With AM05, we obtain for orthorhombic Dy<sub>2</sub>Ba<sub>3</sub>P<sub>4</sub>S<sub>16</sub> (space group Pbcn) a lattice parameter along the a axis of 19.134 Å, a unit cell dimension b of 10.302 Å and a unit-cell edge length c of 12.610 Å. Experiment gives Dy2Ba3P4S16 (Pbcn) a = 19.112, b = 10.265, c = 12.602 Å (293 K, diffraction, on the paper's own axes). With r2SCAN+D4, we obtain for tetragonal ErAu<sub>2</sub> intermetallic (space group I4/mmm) a lattice parameter along the a axis of 3.671 Å and a unit-cell edge length c of 8.911 Å. When it is measured, a = 3.662, c = 8.92 Å (MoSi2 type).